{"compound": "cubic scandium(III) oxide", "observed": "volume 11.89 Å³/atom (296 K, diffraction)", "method": "revPBE+D3", "V/N [Å3/atom]": 11.9}
{"compound": "hexaindium heptasulfide", "space_group": "P21/m, #11", "observed": "volume 22.86 Å³/atom (diffraction)", "method": "r2SCAN0", "V/N [Å3/atom]": 23.2}
{"compound": "tetragonal calcium wolframate", "observed": "volume 13.03 Å³/atom (diffraction)", "method": "PET-MAD (a learned potential that was trained on r2SCAN), at its own relaxed structure and not DFT's", "V/N [Å3/atom]": 13.0}
{"compound": "LiCu3TiS4", "space_group": "P-43m", "method": "optB88-vdW", "V/N [Å3/atom]": 18.5}